When Ni5Te4 [Pmm2] is calculated with r2SCAN, the volume is 19.1 Å³/atom.
We ran r²SCAN+D4 on GaGeSe [R-3m] and found that its volume is 24.0 Å³/atom.
We ran HSE06 on YScSiO5 [C2/c] and found that its volume is 12.4 Å³/atom.
In experiments on NiSrO2 (Cmcm), the volume is 14.34 Å³/atom (diffraction). We ran r²SCAN+U on NiSrO2 [Pmmn] and found that its volume is 13.2 Å³/atom.
We ran HSE06 on VHfO3 [R3c] and found that its volume is 11.7 Å³/atom.
When AuCu3-type Sn3Y is calculated with r2SCAN, the volume is 25.9 Å³/atom.
We ran r2SCAN on Ti4Hg3SrO12 [P63/mcm] and found that its volume is 13.8 Å³/atom.
We ran r2SCAN on Ga11Ti2V11O48 [P1] and found that its volume is 9.8 Å³/atom.
When Bi2Sn2MgY2Li [P-4m2] is calculated with r2SCAN, the volume is 26.1 Å³/atom.
We ran r2SCAN on TaBi7O16 [P-1] and found that its volume is 14.2 Å³/atom.
We ran HSE06 on Al2WC2 [P63/mmc] (nonmagnetic calculation) and found that its volume is 11.1 Å³/atom.
When GeSeS [P-3m1] is calculated with r2SCAN, the volume is 41.4 Å³/atom.